DFT results

cubic CdS [F-43m], under +2.25% shear between [001] and [110]
functional: DFT (PBEsol)
remark: without LO-TO splitting
maximum zone-center phonon frequency (no LO-TO splitting): 233 cm^-1
observed: CdS (F-43m): highest zone-centre phonon 246 cm⁻¹ (film, 4.1 nm, 100 K, in situ resonant Raman)

rhombohedral Cl6 Sn1 Zn1 [R-3]
functional: DFT (LDA)
electron effective mass m*: 0.40 m₀